{"compound": "ScBiO3", "space_group": "R32", "method": "GGA-PBE", "remark": "without LO-TO splitting", "highest-frequency Γ mode without LO–TO splitting [cm-1]": 553}
{"compound": "lead sulfide (PbS)", "space_group": "Fm3̄m", "system": "on the lattice of PbSe", "method": "DFT-LDA", "bulk modulus [GPa]": 42, "measured": "unstrained PbS (Fm-3m): bulk modulus 52.9 GPa"}
{"compound": "CeCuSiH", "space_group": "P3̄m1", "method": "SevenNet-l3i5+D3(BJ) (machine-learned potential)", "bulk modulus [GPa]": 110}
{"compound": "niobium carbide (NbC)", "space_group": "P6₃mc", "method": "BLYP", "near-Fermi-level density of states (DOS, window half-width ≈ 0.4 eV) [states/eV per atom]": 0.542}
{"compound": "In2Ga2P3As", "space_group": "Cm", "method": "GGA-PBE", "V/N [Å3/atom]": 24.4}
{"compound": "ordered Mg₀.₅Zn₀.₅S₀.₅Se₀.₅", "space_group": "Pmm2", "system": "-1% uniaxial strain along [001]", "method": "GGA-PBE", "length of lattice vector a [Å]": 4.036, "lattice parameter b [Å]": 4.072, "lattice constant c [Å]": 5.672, "ρ [g/cm3]": 3.576, "⟨dNN⟩ [Å]": 2.434, "shortest Mg–neighbor distance in the first coordination shell [Å]": 2.463}
{"compound": "ordered Cd₀.₇₅Zn₀.₂₅Te", "space_group": "P3m1", "method": "GGA-PBE", "elastic modulus C13 [GPa]": 23.08, "elastic modulus C33 [GPa]": 69.55, "elastic modulus C44 [GPa]": 12.46}
{"compound": "AgBiO2", "space_group": "R-3m", "method": "GGA-PBE", "calculated energy band gap [eV]": 0.94}
{"compound": "Ga₃AsSb₂", "space_group": "Imm2", "system": "+0.8% biaxial strain in the (001) plane", "method": "GGA-PBEsol", "length of lattice vector a [Å]": 4.265, "lattice parameter b [Å]": 12.77, "lattice constant c [Å]": 5.914, "ρ [g/cm3]": 5.439, "⟨dNN⟩ [Å]": 2.536, "shortest As–neighbor distance in the first coordination shell [Å]": 2.475}
{"compound": "intermetallic ScMn₆Sn₆", "space_group": "P6/mmm", "method": "DFT-LDA", "near-Fermi-level density of states (DOS, window half-width ≈ 0.4 eV) [states/eV per atom]": 0.679, "spin polarization ratio near the Fermi energy [%]": -6.11, "maximum atom-resolved spin moment [μB]": 2.180, "measured": "ordered moment 2.19 μB (for Mn, 2 K, neutron diffraction)"}
{"compound": "Ge₂AsF", "space_group": "Pmn2₁", "method": "PBE0@PBE", "calculated minimum direct band gap [eV]": 2.108}
{"compound": "NbSiC₂", "space_group": "P6₃mc", "system": "at 10 GPa", "method": "PET-OMAD-S (machine-learned potential)", "V/N [Å3/atom]": 11.7}
{"compound": "tungsten germanide (WGe)", "space_group": "P6̄m2", "method": "rSCAN", "near-Fermi-level density of states (DOS, window half-width ≈ 0.2 eV) [states/eV per atom]": 0.278, "mean Fermi speed [10⁵ m/s]": 4.939}
{"compound": "V2WRe", "space_group": "Fm-3m", "method": "GGA-PBEsol", "V/N [Å3/atom]": 13.8}
{"compound": "beta-Ge3N4", "space_group": "P63/m", "system": "started as P63", "method": "MACE-MPA-0 (machine-learned potential)", "E_form [eV/atom]": -0.11, "measured": "Ge3N4 (phase not stated): formation enthalpy -15.1 kcal/mol (298 K)"}
{"compound": "ordered GaP₀.₅As₀.₂₅Sb₀.₂₅", "space_group": "Amm2", "system": "+1.5% uniaxial strain along [100]", "method": "r²SCAN", "length of lattice vector a [Å]": 4.072, "lattice parameter b [Å]": 8.025, "lattice constant c [Å]": 11.30, "ρ [g/cm3]": 4.835, "⟨dNN⟩ [Å]": 2.426, "shortest Sb–neighbor distance in the first coordination shell [Å]": 2.564}
{"compound": "Zn₂PCl", "space_group": "P3m1", "method": "PET-OMat-S (machine-learned potential)", "V/N [Å3/atom]": 24.3}
{"compound": "calcium chloride (CaCl₂)", "space_group": "Fm3̄m", "method": "AM05", "static relative permittivity": 10.8, "measured": "CaCl2 (deformed rutile, Pnnm): static permittivity 10.5"}
{"compound": "GaAlN2", "space_group": "P3m1", "system": "-2.4% biaxial strain in the (0001) plane", "method": "GGA-PBE", "V/N [Å3/atom]": 10.8}
{"compound": "indium monotelluride (InTe)", "system": "two-dimensional crystal", "method": "HSE06@PBE", "ionization potential [eV]": 5.81}
{"compound": "moissanite-6H (silicon carbide)", "method": "rVV10", "relative energy E_rel (reference: P3m1 structure) [meV/atom]": -784.9}
{"compound": "lithium manganese iridium oxide (Li₇Mn₄IrO₁₂)", "space_group": "C2", "method": "GGA-PBEsol", "remark": "doubtful: the gap is so narrow that the bands may be crossed or inverted", "calculated energy band gap [eV]": 0.04}
{"compound": "ordered AlP₀.₂₅As₀.₂₅Sb₀.₅", "space_group": "P3m1", "method": "r²SCAN", "remark": "without LO-TO splitting", "highest-frequency Γ mode without LO–TO splitting [cm-1]": 428}
{"compound": "hafnium tin selenide (HfSn₃Se₈)", "space_group": "I4̄2m", "method": "GGA-PBEsol", "near-Fermi-level density of states (DOS, window half-width ≈ 0.4 eV) [states/eV per atom]": 0.292}
{"compound": "potassium lanthanum tin oxide (KLaSn₂O₆)", "space_group": "P4/mmm", "system": "-1% biaxial strain in the (110) plane", "method": "r2SCAN+rVV10", "calculated energy band gap [eV]": 2.52}
{"compound": "spinel cobalt orthotitanate", "space_group": "Fd3̄m", "method": "GGA-PBE", "near-Fermi-level density of states (DOS, window half-width ≈ 0.4 eV) [states/eV per atom]": 0.659, "spin polarization ratio near the Fermi energy [%]": -93.31, "maximum atom-resolved spin moment [μB]": 2.567, "measured": "Co2TiO4 (alloy, Fd-3m): ordered moment 2.11 μB (for Co, 1.6 K, neutron powder diffraction)"}
{"compound": "intermetallic Au₄AgIn₂Sn", "space_group": "Pmm2", "method": "DFT-LDA", "near-Fermi-level density of states (DOS, window half-width ≈ 0.2 eV) [states/eV per atom]": 0.330}
{"compound": "intermetallic Ag₄CuNiSn₂", "space_group": "Pm", "method": "GGA-PBE", "near-Fermi-level density of states (DOS, window half-width ≈ 0.2 eV) [states/eV per atom]": 0.352}
{"compound": "2H delafossite copper gallium oxide", "method": "GLLB-SC", "calculated energy band gap [eV]": 2.14, "measured": "CuGaO2 (delafossite): optical gap 3.6 eV (direct absorption edge)"}
{"compound": "ordered PbS₀.₅Se₀.₅", "system": "two-dimensional crystal, +0.5% biaxial strain in its plane", "method": "GGA-PBEsol", "calculated minimum direct band gap [eV]": 1.266}
{"compound": "manganese fluorosilicate (MnSiF₆)", "space_group": "P4/mmm", "method": "DFT-LDA", "near-Fermi-level density of states (DOS, window half-width ≈ 0.2 eV) [states/eV per atom]": 0.096, "spin polarization ratio near the Fermi energy [%]": 34.39, "maximum atom-resolved spin moment [μB]": 4.501}
{"compound": "Cd4S3Se", "space_group": "R3m", "method": "GGA-PBE", "remark": "without LO-TO splitting", "highest-frequency Γ mode without LO–TO splitting [cm-1]": 279}